Simulation summary

At the GGA-PBEsol level, anti-rutile dititanium nitride (+2.4% (100) biaxial strain) shows a density of states within about 0.2 eV of the Fermi level of 0.504 states/eV per atom, an energy relative to the unstrained cell of 15.50 meV/atom and a mean in-plane stress, positive in tension of 8.549 GPa.

At the BEEF-vdW level, MnPt₄Ru₅ (P4/mmm) (with the lattice vectors of Fe₅Pt₄Mn) shows a density of states within about 0.2 eV of the Fermi level of 1.256 states/eV per atom.

According to MN15-L, AgIn₄Ni (P4/mmm) has a density of states within about 0.2 eV of the Fermi level of 0.351 states/eV per atom.

According to vdW-DF-cx, MgCu4In (F-43m) has a density of states within about 0.2 eV of the Fermi level of 0.450 states/eV per atom.

At the r²SCAN level, Zr3Ru2Cu (Cmmm) shows a density of states within about 0.2 eV of the Fermi level of 0.596 states/eV per atom.

At the r²SCAN level, PdAu2 (C2/m) shows a density of states within about 0.2 eV of the Fermi level of 0.330 states/eV per atom.

At the GGA-PBEsol level, Pu2SOBr2 (P-4m2) (remark: doubtful) shows a density of states within about 0.2 eV of the Fermi level of 1.725 states/eV per atom, a spin polarisation near the Fermi level of 100 % and a largest spin moment on one atom of 4.750 μB.

According to r²SCAN, AlMnNi₂ (P4/mmm) has a density of states within about 0.2 eV of the Fermi level of 0.339 states/eV per atom, a mean Fermi velocity of 5.868 10⁵ m/s, a spin polarisation near the Fermi level of -15.28 %, a shear modulus (Hill average) of 87.43 GPa, a Young's modulus (Hill average) of 223.4 GPa and a largest spin moment on one atom of 3.719 μB.

According to HISS, BaNbAs2 (R-3m) has a density of states within about 0.2 eV of the Fermi level of 0.532 states/eV per atom and a mean Fermi velocity of 4.430 10⁵ m/s.

According to HSE, Ni₆SbSi (P4/mmm) has a density of states within about 0.2 eV of the Fermi level of 0.293 states/eV per atom.

According to GGA-PBEsol, dibarium ferrite (P4/mmm) (remark: not the ground state) has a density of states within about 0.2 eV of the Fermi level of 0.418 states/eV per atom, a spin polarisation near the Fermi level of -13.01 % and a largest spin moment on one atom of 2.840 μB. In experiments on BaFeO2.5 (monoclinic vacancy-ordered perovskite, P21/c), the ordered moment is 3.8 μB (for Fe, 300 K, neutron powder diffraction).

According to GGA-PBEsol, InTe₂ (P3̄m1) (under biaxial strain of +1% in the (101̄0) plane, other dimensions fixed) has a density of states within about 0.2 eV of the Fermi level of 0.559 states/eV per atom, a mean Fermi velocity of 7.804 10⁵ m/s, an energy relative to the unstrained cell of 2.157 meV/atom and a mean in-plane stress, positive in tension of 1.103 GPa.

At the LDA level, AsSb₂SeY₄ (P2/m) shows a density of states within about 0.2 eV of the Fermi level of 0.234 states/eV per atom.

At the HSE level, Hf2NbMo3 (R-3m) (-1% biaxial strain in the (0001) plane) shows a density of states within about 0.2 eV of the Fermi level of 0.446 states/eV per atom, an energy relative to the unstrained cell of 4.003 meV/atom and a mean in-plane stress, positive in tension of -3.554 GPa.

According to r²SCAN, CoIrNb₂ (Pmn2₁) (-3% (010) biaxial strain) has a density of states within about 0.2 eV of the Fermi level of 0.651 states/eV per atom, an energy relative to the unstrained cell of 0.626 meV/atom and a mean in-plane stress, positive in tension of -0.141 GPa.

According to GGA-PBEsol, Au₂GaSn₂ (Cmc2₁) (ε_[010] = -1.2%, uniaxial) has a density of states within about 0.2 eV of the Fermi level of 0.259 states/eV per atom, an energy relative to the unstrained cell of 0.578 meV/atom and a uniaxial stress, positive in tension of -0.768 GPa.